Relaxed structures from a DFT study of Si (Fd-3m) with Be on 0.781% of the Si sites (3.9×10²⁰ cm⁻³); periodic array of neutral dopants, at the undoped r2SCAN lattice

They can include metastable forms, forms that only their symmetry keeps from distorting, and reference structures, such as a clean host or a free molecule. Many lattices were held, and may come from another functional.

A doped cell (1 Be and 127 Si atoms), relaxed in r2SCAN on the undoped crystal's lattice:
128
Lattice="0 10.8887 10.8887 10.8887 0 10.8887 10.8887 10.8887 0" pbc="T T T"
Si 0.705 0.703 0.657
Si 3.381 3.379 0.657
Si 6.121 6.12 0.676
Si 8.852 8.851 0.676
Si 3.403 0.681 3.394
Si 0.681 3.402 3.398
Si 6.121 3.399 3.398
Si 3.401 6.125 3.403
Si 8.847 6.125 3.403
Si 6.121 8.851 3.407
Si 11.573 8.851 3.398
Si 8.847 11.571 3.403
Si 4.765 4.765 4.763
Si 7.485 7.487 4.765
Si 10.207 10.207 4.763
Si 12.932 12.929 4.761
Si 6.126 0.68 6.124
Si 3.402 3.404 6.124
Si 8.852 3.399 6.129
Si 0.681 6.13 6.126
Si 6.121 6.13 6.129
Si 11.573 6.12 6.129
Si 14.292 8.846 6.124
Si 3.381 8.871 6.149
Si 8.842 8.851 6.129
Si 6.101 11.591 6.149
Si 11.568 11.57 6.124
Si 8.842 14.291 6.126
Si 7.487 4.765 7.485
Si 4.762 7.502 7.488
Si 10.207 7.485 7.485
Si 7.47 10.21 7.488
Si 12.93 10.208 7.485
Si 10.206 12.929 7.487
Si 15.653 12.931 7.485
Si 12.932 15.655 7.487
Si 8.856 0.681 8.847
Si 6.126 3.404 8.848
Si 3.403 6.133 8.847
Si 8.847 6.125 8.849
Si 14.291 6.116 8.847
Si 11.568 8.846 8.848
Si 17.015 8.846 8.846
Si 0.705 8.871 8.825
Be 3.403 11.569 8.847
Si 8.839 11.569 8.847
Si 14.291 11.569 8.847
Si 6.101 14.267 8.825
Si 11.568 14.292 8.846
Si 8.847 17.014 8.845
Si 11.593 3.379 8.869
Si 6.101 8.871 8.869
Si 4.693 10.279 10.137
Si 10.214 4.758 10.202
Si 7.48 7.492 10.202
Si 12.932 7.483 10.207
Si 10.206 10.209 10.207
Si 15.653 10.208 10.209
Si 7.47 12.928 10.206
Si 12.93 12.931 10.209
Si 18.377 12.929 10.207
Si 10.207 15.654 10.209
Si 15.651 15.655 10.207
Si 12.932 18.391 10.206
Si 3.425 8.871 11.545
Si 6.101 11.547 11.545
Si 8.852 3.402 11.568
Si 6.124 6.13 11.568
Si 11.57 6.12 11.568
Si 8.842 8.848 11.568
Si 14.291 8.846 11.57
Si 11.568 11.569 11.57
Si 17.015 11.57 11.57
Si 8.842 14.287 11.565
Si 14.292 14.292 11.57
Si 11.573 17.018 11.565
Si 12.936 4.758 12.924
Si 10.209 7.487 12.929
Si 15.654 7.485 12.932
Si 7.48 10.214 12.924
Si 12.932 10.209 12.933
Si 18.376 10.207 12.932
Si 4.762 12.928 12.914
Si 10.207 12.931 12.932
Si 15.651 12.929 12.933
Si 21.103 12.924 12.924
Si 7.485 15.651 12.929
Si 12.929 15.654 12.932
Si 18.373 15.651 12.929
Si 10.21 18.376 12.929
Si 15.646 18.381 12.924
Si 12.932 21.099 12.914
Si 8.847 6.125 14.291
Si 6.124 8.848 14.287
Si 11.57 8.848 14.296
Si 8.847 11.567 14.291
Si 14.291 11.569 14.3
Si 11.573 14.287 14.296
Si 17.013 14.291 14.296
Si 14.294 17.014 14.291
Si 15.651 21.098 15.65
Si 12.936 7.492 15.659
Si 10.214 10.214 15.659
Si 15.651 10.21 15.668
Si 7.487 12.931 15.651
Si 12.932 12.928 15.668
Si 18.369 12.924 15.659
Si 15.646 15.646 15.659
Si 10.21 15.651 15.654
Si 21.098 15.651 15.654
Si 12.929 18.373 15.651
Si 18.373 18.376 15.654
Si 8.852 8.848 17.014
Si 11.593 11.547 17.038
Si 14.313 14.267 17.038
Si 17.013 17.009 17.014
Si 13.001 10.279 18.446
Si 10.224 12.928 18.377
Si 15.582 12.859 18.446
Si 12.932 15.637 18.377
Si 18.369 15.646 18.381
Si 15.651 18.372 18.376
Si 21.103 18.381 18.381
Si 18.377 21.098 18.376
Si 13.001 12.859 21.026
Si 15.651 15.637 21.095
Si 18.376 18.373 21.098
Si 21.113 21.099 21.095
